Calculated properties

formula & symmetry & system & measured & theory & result \\
\hline
niobium iron antimonide half-Heusler & - & $\mathrm{Se_{Sb}}$ center, 1-in-8 replacement & undoped NbFeSb (F-43m): band gap 0.51 eV (at an unstated temperature, from high-temperature transport measurements) & SCAN & computed largest eigenvalue gap in the neighborhood of the Fermi level 0.788 eV; computed occupied-unoccupied gap 0.000 eV \\
Zn2SeTe & P3m1 & (11-20) surface, 4.1 Å film & bulk ZnSe0.5Te0.5 (alloy, F-43m): band gap 2.3 eV & HSE06@PBE & computed minimum direct band gap 3.611 eV \\